Calculated properties

| crystal | space group | case | observed | functional | remark | result |
|---|---|---|---|---|---|---|
| forsterite (magnesium orthosilicate) | - | - | shear modulus 81 GPa (olivine, 298 K), Young's modulus 201 GPa (orthorhombic, 293 K, polycrystal average from single-crystal data), Poisson's ratio 0.239 (orthorhombic, 293 K, polycrystal average from single-crystal data) | GGA-PBE | - | isotropic modulus of rigidity 73.1 GPa; effective isotropic Young modulus Y 182 GPa; Poisson coefficient ν in the isotropic approximation 0.243; elastic stiffness coefficient c11 183 GPa; elastic stiffness coefficient c12 66.8 GPa; elastic stiffness coefficient c13 60.6 GPa |
| NaBa₂Cu₃S₅ | C2/m | - | - | GGA-PBE | - | lattice parameter along the a axis 16.617 Å; b-axis length 5.572 Å; unit cell dimension c 10.419 Å; β 98.46 ° |
| terbium orthoferrite | Pnma | - | volume 11.39 Å³/atom (diffraction) | PBE+D3 | - | V/N 11 Å³/atom |
| SnNb2O6 | C2/c | on the r2SCAN structure | - | G0W0@HSE06 | - | theoretical minimum direct band gap 3.44 eV |
| C12A7 | I4̄ | r²SCAN-relaxed geometry | Ca12Al14O33 (I-43d): band gap 7.0 eV (stoichiometric insulating C12A7, approximate) | HSE06 hybrid DFT | - | theoretical band gap 3.2 eV |
| spinel LiTi2O4 | Fd-3m | - | - | vdW-DF-cx | the same as without the splitting, since it is a metal in vdW-DF-cx | highest zone-center phonon frequency with LO-TO splitting 629 cm-1 |
| chalcopyrite CuInS2 | I-42d | - | formation enthalpy -222 kJ/mol (give or take 0.034, from 902 to 1,110 K, by Knudsen-cell mass spectrometry) | LAK | - | E_f -0.7 eV atom⁻¹ |
| cubic antimony trioxide | - | - | formation enthalpy -721 kJ/mol (β, cubic) | rVV10 | - | E_f -1.4 eV atom⁻¹ |
| Ni₂NbSn | Fm3̄m | - | - | r2SCAN meta-GGA | - | crystal cohesive energy 4.95 eV atom⁻¹ |
| 1T-platinum disulfide | - | using the r2SCAN-rVV10 relaxed structure | band gap 0.7 eV (powder, quoted from Hulliger) | G0W0@r2SCAN, plus r2SCAN's shift by spin-orbit coupling | - | theoretical band gap 1.2 eV |
| BaTm₂ZnO₅ | Pnma | - | static permittivity 16.1 (at 9.9 GHz) | GGA-PBE | - | εs 22 |
| chalcopyrite ZnSnP2 | I-42d | - | - | PBE0 | - | highest zone-center phonon frequency with LO-TO splitting 371 cm-1 |
| barium magnesium fluoride | Cmc2₁ | - | - | r2SCAN meta-GGA | - | E_f -4.0 eV atom⁻¹ |
| HT-lithium cobalt oxide | - | geometry: r2SCAN+U | - | QSGW with the vertex | - | theoretical minimum direct band gap 3.50 eV |
| Ba₅(BO₃)₃F | Pnma | - | optical gap 5.3 eV (orthorhombic, Sr5(BO3)3F type, single crystal, 300 K, optical absorption) | PBE0 | - | theoretical minimum direct band gap 6.35 eV |
| iridium trisilicide | P6₃mc | - | - | vdW-DF3-opt2 | - | net magnetic moment μ 0.0 Bohr magnetons per atom |
| antiferroelectric orthorhombic lead hafnate | - | - | bulk modulus 142 GPa (orthorhombic perovskite) | r2SCAN0 | - | bulk modulus B0 138 GPa |
| β-Bi₂Mo₂O₉ | - | - | volume 14.81 Å³/atom (diffraction) | revPBE | - | V/N 16 Å³/atom |
| alpha-tellurium dioxide | - | - | a = 4.808, c = 7.612 Å (X-ray diffraction) | optB88-vdW | - | lattice parameter along the a axis 4.871 Å; unit cell dimension c 7.556 Å |
| Fe2P-type Pt₂Ge | - | - | - | AM05 | - | E_f -0.4 eV atom⁻¹ |
| HgCr2S4 | Fd-3m | - | - | r2SCAN+D4 | - | V/N 19 Å³/atom |
| Heusler Pd₂TiSn | - | - | a = 6.335 Å (cubic MnCu2Al-type full Heusler, 300 K, powder XRD) | HSEsol | - | lattice parameter along the a axis 6.349 Å |
| Re2C | P63/mmc | - | - | DFT-LDA | - | V/N 11 Å³/atom |
| Bi₁₂GeO₂₀ | I23 | - | C44 25.52 GPa | optB88-vdW | - | elastic stiffness coefficient c33 122 GPa; elastic stiffness coefficient c44 25.9 GPa; elastic stiffness coefficient c66 25.9 GPa |